Computed values

crystal; symmetry; method; result; experimental value
monoclinic Li2(HF)2(HF2)2·H2O; C2; r2SCAN+rVV10; theoretical direct band gap 7.87 eV; -
cubic KBaYF6; F-43m; HSE06; theoretical direct band gap 8.17 eV; -
tetragonal Na2LiCuS2; P-42m; HSE06; theoretical direct band gap 2.46 eV; -
rhombohedral Cs3YF6; R-3c; HSE06; theoretical direct band gap 8.19 eV; -
tetragonal MnHfTaO6; P4_2nm; PBE; theoretical direct band gap 0.32 eV; -
triclinic K2S2O8; P-1; HSE06; theoretical direct band gap 6.36 eV; -
trigonal Zr2N2S; P-3m1; HSE06; theoretical direct band gap 2.60 eV; -
triclinic LiB4F13; P1; HSE06; theoretical direct band gap 10.66 eV; -
cubic LiTl2ScCl6; Fm-3m; HSE06; theoretical direct band gap 5.28 eV; -
tetragonal PdCl2; P4_2/nmc; HSE06; theoretical direct band gap 1.87 eV; -
KReN2; R-3m; HSE06; theoretical direct band gap 2.44 eV; -
monoclinic CdMoO3(SeO3); P2_1; HSE06; theoretical direct band gap 4.90 eV; -
orthorhombic Cs2HgAs2; Pbcn; HSEsol; "theoretical direct band gap 1.44 eV; theoretical Eg (with SOC) 1.46 eV; density 4.75 g/cm3; energy above the lowest-energy combination of other phases 70 meV atom⁻¹"; -
rhombohedral KNbO3; R3m; PBEsol; theoretical direct band gap 3.04 eV; -
monoclinic Cs2SrSn4; P2_1/m; HSE06; theoretical direct band gap 1.39 eV; -
monoclinic In2ZrBr6; P2_1/c; HSE06; theoretical direct band gap 2.60 eV; -
monoclinic La2CrN4; P2_1/m; HSE06; theoretical direct band gap 2.85 eV; -
Li3TaS4; Pmn21; HSE06; theoretical direct band gap 3.96 eV; -
tetragonal RbBeNbO4; I-4; HSE06; "theoretical direct band gap 5.77 eV; density 3.37 g/cm3; energy above the lowest-energy combination of other phases 25 meV atom⁻¹"; -
tetragonal Ba2LuNbO6; I4/m; r2SCANh; "theoretical direct band gap 4.41 eV; density 7.23 g/cm3; energy above the lowest-energy combination of other phases -89 meV atom⁻¹"; -
monoclinic Tl2HSBr; P2_1/m; HSE06; theoretical direct band gap 2.37 eV; -
hexagonal BeCN2; P6_3/mmc; r2SCAN+rVV10; theoretical direct band gap 2.99 eV; -
monoclinic SrPbO2; C2/c; HSE06; theoretical direct band gap 2.24 eV; -
tetragonal Nb4Rh5As5; I-4; HSE06; theoretical direct band gap 1.74 eV; -
rhombohedral Mn2CrHf2N5; R-3m; r2SCAN+rVV10; theoretical direct band gap 0.58 eV; -
hexagonal KI; P6_3/mmc; HSE06; theoretical direct band gap 4.78 eV; KI (rocksalt, Fm-3m): band gap 6.2 eV
tetragonal Ba2MnSbO6; I4/mmm; r2SCAN+U; theoretical direct band gap 1.21 eV; -
trigonal BaB2O3F2; P321; HSE06; "theoretical direct band gap 8.80 eV; density 4.66 g/cm3; energy above the lowest-energy combination of other phases 52 meV atom⁻¹"; -
Na2ZnWO5; P4/nmm; r²SCAN; theoretical direct band gap 3.67 eV; -
trigonal FeTa2Se6; P-31m; HSE06; theoretical direct band gap 0.51 eV; -
hexagonal TlCl3; P6_3/m; HSE06; theoretical direct band gap 2.90 eV; -
Sr2MgUO6; I4/m; HSE06; theoretical direct band gap 4.06 eV; -